{"compound": "ordered EuCl0.4Br1.6", "space_group": "P4/n", "method": "PBE+U", "magnetic moment [μB/atom]": 2.33}
{"compound": "tetragonal rutile vanadium dioxide", "system": "(101)-layered antiferromagnetic order", "method": "PBE", "magnetic moment [μB/atom]": 0.00}
{"compound": "CoMnK2F6", "space_group": "P4/mmm", "system": "uniaxial strain ∥ [100]: +1.6%", "method": "PBEsol", "remark": "not the ground state", "magnetic moment [μB/atom]": 0.77}
{"compound": "LaCrTeO6", "space_group": "P312", "method": "r2SCAN", "magnetic moment [μB/atom]": 0.33}
{"compound": "VZr2HfS8", "space_group": "P3m1", "method": "LDA", "magnetic moment [μB/atom]": 0.08}
{"compound": "antiperovskite Mn3PdN", "space_group": "Pm-3m", "method": "LDA", "remark": "not the ground state", "magnetic moment [μB/atom]": 1.57}
{"compound": "GaMn3", "space_group": "Pm-3n", "system": "under uniaxial strain of +1% in the [111] direction, other dimensions fixed", "method": "r2SCAN", "magnetic moment [μB/atom]": 2.90, "measured": "unstrained GaMn3 (D0_22, I4/mmm): saturation moment per atom 0.1 μB"}
{"compound": "FeNi", "space_group": "Pm-3m", "method": "LDA", "magnetic moment [μB/atom]": 1.71, "measured": "Fe0.5Ni0.5 (alloy, Fm-3m): saturation moment per atom 1.69 μB (experimental value quoted from Swartzendruber et al.)"}
{"compound": "NiN6H12O4", "space_group": "C2/m", "system": "+3.6% uniaxial strain along [010]", "method": "rev-vdW-DF2", "magnetic moment [μB/atom]": 0.09}
{"compound": "Al2Pt3Co3", "space_group": "Fmmm", "system": "(001)-layered antiferromagnetic order", "method": "r2SCAN", "magnetic moment [μB/atom]": 0.00}
{"compound": "RuFe", "space_group": "Pm-3m", "system": "biaxial ε∥ = +1%, (001) plane", "method": "PBEsol", "magnetic moment [μB/atom]": 0.00}
{"compound": "TaTiO4", "space_group": "Cmmm", "method": "LDA+U", "magnetic moment [μB/atom]": 0.10}